Computed values

PBEsol+SOC predicts that HfGe in Fm-3m has a room-temperature resistivity of 48.0 μΩ·cm. In experiments on HfGe (Pnma), the resistivity is 160 μΩ cm (polycrystal, 293 K, four-probe).

HSE06+SOC predicts that hole transport in CaGeF6 in R-3, #148 (remark: The holes are so heavy that they may hop rather than move in bands, which the calculation assumes) has a thermoelectric power (TEP) at 600 K with doping of 1e+18 per cubic centimetre of 968 uV/K, a thermoelectric power (TEP) at 600 K with doping of 1e+19 per cubic centimetre of 770 uV/K, a thermoelectric power (TEP) at 600 K with doping of 1e+20 per cubic centimetre of 571 uV/K and a thermoelectric power (TEP) at 600 K with doping of 1e+21 per cubic centimetre of 373 uV/K.